Formula  Symmetry  Case  observed  Functional  Remark  Vacuum work function [eV]
GaAl2Bi3  Imm2  (010) surface, 6.7 Å film  -  revPBE  -  4.06
MnBi  No. 194  (11-20) slab, slab thickness = 6.3 Å  -  MS2  -  4.17
AlN  -  neutral missing Al atom in a sheet, 32 atoms/cell  -  GGA-PBE  -  4.98
Mo2N  No. 194  (10-10) slab, slab thickness = 9.9 Å  Mo2N (phase not stated): work function = 5.33 eV  GGA-PBE  -  4.64
PtPdF8  No. 5  (100) slab, slab thickness = 13.5 Å  -  LDA  -  8.91
Cu2ZrP2  No. 164  (0001) slab, slab thickness = 18.2 Å  -  RPBE  -  4.38
TaNbAsP  No. 44  (010) slab, slab thickness = 5.1 Å  -  optB88-vdW  -  4.71
NaFeAs  No. 129  (100) slab, slab thickness = 9.7 Å  NaFeAs (P4/nmm): work function = 2.45 eV (on the (001) face, by laser photoemission, on a cleaved crystal)  LDA  doubtful  3.64
Ta2NiS5  Cmcm  sheet, 1 layer  -  LDA  -  5.80
Pt2Mo-type VNi2  -  (001) slab, slab thickness = 18.8 Å  -  GGA-PBE  -  4.89
TiO2  -  (001) film, about 9 Å thick, with Se for the outermost O  -  LDA  -  5.65
TaC  -  (110)-oriented film, film thickness ~8 Å  -  GGA-PBE  -  4.13
nickeline (NiAs)  No. 194  (10-10) slab, slab thickness = 9.4 Å  -  r²SCAN  -  5.01
Pt2STe  R3m  sheet, 2 layers  -  PBE+D3(BJ)  doubtful  4.59
WTiSi2  No. 187  (010) slab, slab thickness = 8.9 Å  -  r²SCAN  -  3.85
ZnCdO2  P4/mmm  (110) surface, 9.0 Å film  -  LDA+U  -  4.98